First-principles data

Crystal	Space group	Case	Method	Result	lab value
C2Cr2Hf3N3	R3m, no. 160	-	PBEsol	length of lattice vector a 3.145 angstrom; unit-cell edge length c 36.58 angstrom; ρ 11.21 g/cc; avg. NN distance r_NN 2.158 angstrom	-
InAl5Sb6	Pm	-	PBEsol	length of lattice vector a 7.618 angstrom; b 4.406 angstrom; unit-cell edge length c 10.77 angstrom; ρ 4.502 g/cc; avg. NN distance r_NN 2.676 angstrom; angle between the a and c axes of the conventional cell 90.04 °	-
FK3O4Te	P-43m, no. 215	-	HSE06	length of lattice vector a 5.707 angstrom; ρ 2.929 g/cc; avg. NN distance r_NN 2.244 angstrom	-
Ba3Ge4	Cmmm	-0.5% biaxial strain in the (001) plane	r²SCAN	length of lattice vector a 11.75 angstrom; b 12.22 angstrom; unit-cell edge length c 12.22 angstrom; ρ 5.316 g/cc; avg. NN distance r_NN 2.917 angstrom; minimum first-shell distance around Ba 3.279 angstrom	Ba3Ge4 (Cmmm): a = 11.799, b = 12.21, c = 12.097 Å (diffraction, on the paper's own axes)
Co4Ir3	R3m, no. 160	[1-100] axis strained uniaxially by +2%	PBEsol	length of lattice vector a 2.658 angstrom; unit-cell edge length c 43.12 angstrom; ρ 15.54 g/cc; avg. NN distance r_NN 2.509 angstrom; minimum first-shell distance around Co 2.434 angstrom; maximum first-shell Co–neighbour separation r_max 2.658 angstrom	-
CsInBiH	P3m1	-2% biaxial strain in the (0001) plane	HSE06	length of lattice vector a 4.690 angstrom; unit-cell edge length c 6.939 angstrom; ρ 5.750 g/cc; avg. NN distance r_NN 2.372 angstrom; minimum first-shell distance around H 1.828 angstrom; maximum first-shell H–neighbour separation r_max 1.828 angstrom	-
Ca2Ge2MnO7	P-42_1m, no. 113	-	PBE+U	length of lattice vector a 8.180 angstrom; unit-cell edge length c 5.265 angstrom	-
As2La2Pt	P6_3/mmc, no. 194	-3% isotropic strain within the (0001) plane	r²SCAN	length of lattice vector a 4.244 angstrom; unit-cell edge length c 15.82 angstrom; ρ 8.383 g/cc; avg. NN distance r_NN 2.816 angstrom; minimum first-shell distance around La 3.060 angstrom; maximum first-shell La–neighbour separation r_max 3.241 angstrom	-
CGe3Si2	P3m1, no. 156	[0001] axis strained uniaxially by -3%	r²SCAN	length of lattice vector a 3.713 angstrom; unit-cell edge length c 17.93 angstrom; ρ 4.438 g/cc; avg. NN distance r_NN 2.171 angstrom; minimum first-shell distance around Ge 1.993 angstrom; maximum first-shell Ge–neighbour separation r_max 2.399 angstrom	-
C3CoS6Ta6	C2/m, no. 12	-	PBEsol	length of lattice vector a 5.653 angstrom; b 9.795 angstrom; unit-cell edge length c 8.455 angstrom; ρ 9.990 g/cc; avg. NN distance r_NN 2.248 angstrom; angle between the a and c axes of the conventional cell 102.9 °	-
iron thiogallate	P-3m1, no. 164	AFM stacking of FM (0001) layers	rev-vdW-DF2	length of lattice vector a 3.623 angstrom; unit-cell edge length c 12.22 angstrom; ρ 3.867 g/cc; avg. NN distance r_NN 2.287 angstrom	FeGa2S4 (P-3m1): a = 3.654, c = 12.056 Å (diffraction)
HfS2Se4Zr2	P3m1, no. 156	+0.75% isotropic strain within the (0001) plane	r2SCAN+rVV10	length of lattice vector a 3.764 angstrom; unit-cell edge length c 18.20 angstrom; ρ 5.508 g/cc; avg. NN distance r_NN 2.634 angstrom; minimum first-shell distance around Hf 2.556 angstrom; maximum first-shell Hf–neighbour separation r_max 2.682 angstrom	-
S8SnTa2W	Cm, no. 8	pressure: 2 GPa	r2SCAN+D3(BJ)	length of lattice vector a 24.37 angstrom; b 3.339 angstrom; unit-cell edge length c 5.803 angstrom; ρ 6.665 g/cc; avg. NN distance r_NN 2.448 angstrom; minimum first-shell distance around Ta 2.437 angstrom	-
A7 P	R-3m	-2% biaxial strain in the (0001) plane	r2SCAN+D3(BJ)	length of lattice vector a 3.371 angstrom; unit-cell edge length c 9.179 angstrom; ρ 3.417 g/cc; avg. NN distance r_NN 2.265 angstrom; minimum first-shell distance around P 2.265 angstrom; maximum first-shell P–neighbour separation r_max 2.265 angstrom	unstrained P (α white, I-43m): density 1.83 g/cm³ (293 K)
Co2Mo2W	I4mm, no. 107	-	r²SCAN	length of lattice vector a 3.121 angstrom; unit-cell edge length c 14.10 angstrom; ρ 11.94 g/cc; avg. NN distance r_NN 2.574 angstrom	-
Pt5NiGe3	Amm2	at 12 GPa	r²SCAN	length of lattice vector a 3.486 angstrom; b 11.34 angstrom; unit-cell edge length c 6.441 angstrom; ρ 16.33 g/cc; avg. NN distance r_NN 2.424 angstrom; minimum first-shell distance around Ge 2.347 angstrom	-
AlGa4N8ScY2	Amm2, no. 38	-	HSE06	length of lattice vector a 6.821 angstrom; b 6.742 angstrom; unit-cell edge length c 9.101 angstrom; ρ 5.083 g/cc; avg. NN distance r_NN 1.985 angstrom; minimum first-shell distance around Sc 2.029 angstrom	-
Al2CoNbRu2	Pmma, no. 51	-	r²SCAN	length of lattice vector a 4.237 angstrom; b 3.068 angstrom; unit-cell edge length c 12.62 angstrom; ρ 8.257 g/cc; avg. NN distance r_NN 2.525 angstrom	-
MoV11	Immm, no. 71	[010] axis strained uniaxially by +1.5%	r²SCAN	length of lattice vector a 4.194 angstrom; b 6.081 angstrom; unit-cell edge length c 12.71 angstrom; ρ 6.725 g/cc; avg. NN distance r_NN 2.565 angstrom; minimum first-shell distance around V 2.543 angstrom	-
GdFeO3-type SRO	-	-	PBEsol	length of lattice vector a 5.512 angstrom; b 7.815 angstrom; unit-cell edge length c 5.533 angstrom; ρ 6.595 g/cc; avg. NN distance r_NN 2.079 angstrom	a = 5.532, b = 7.849, c = 5.572 Å (synchrotron powder X-ray diffraction, on the paper's own axes), density 6.484 g/cm³ (orthorhombic)
C3Ge3Si4Sn2	Pmm2, no. 25	+2% isotropic strain within the (010) plane	r²SCAN	length of lattice vector a 3.724 angstrom; b 10.97 angstrom; unit-cell edge length c 5.219 angstrom; ρ 4.703 g/cc; avg. NN distance r_NN 2.130 angstrom; minimum first-shell distance around Sn 2.258 angstrom	-
beta-tellurium dioxide	-	pressure: 8 GPa	HSE06+D3	length of lattice vector a 4.857 angstrom; b 5.603 angstrom; unit-cell edge length c 11.71 angstrom; ρ 6.652 g/cc; avg. NN distance r_NN 1.911 angstrom; minimum first-shell distance around Te 1.903 angstrom	TeO2 (Pbca): a = 5.464, b = 5.607, c = 12.035 Å (diffraction, on the paper's own axes); TeO2 (tellurite, Pbca) at ambient pressure: density 5.9 g/cm³
scheelite-type calcium molybdate	I4_1/a, no. 88	-	r²SCAN	length of lattice vector a 5.236 angstrom; unit-cell edge length c 11.39 angstrom; ρ 4.253 g/cc; avg. NN distance r_NN 1.891 angstrom	a = 5.23, c = 11.44 Å, density 4.28 g/cm³ (scheelite)
h-boron nitride	-	-	r2SCAN+rVV10	length of lattice vector a 2.501 angstrom; unit-cell edge length c 6.531 angstrom; ρ 2.329 g/cc; avg. NN distance r_NN 1.444 angstrom; minimum first-shell distance around B 1.444 angstrom; maximum first-shell B–neighbour separation r_max 1.444 angstrom	a = 2.504, c = 6.6 Å (hexagonal, graphite-type), density 2.25 g/cm³ (hexagonal, theoretical)